Formula, Symmetry, Case, Functional, Result, lab value
1T-CrTe2, #164, at the lattice parameters of RhTe2, r2SCAN+rVV10, net spin moment 0.9 μB/atom, unstrained CrTe2 (P-3m1): saturation moment per atom 0.7 μB (magnetisation)
PbCl2, #136, -, PBE0@PBE, theoretical E_gap 4.6 eV, "PbCl2 (orthorhombic, Pnma): band gap 4.86 eV (5 K, from n=1 and n=2 excitons, assumed hydrogenic, exciton series)"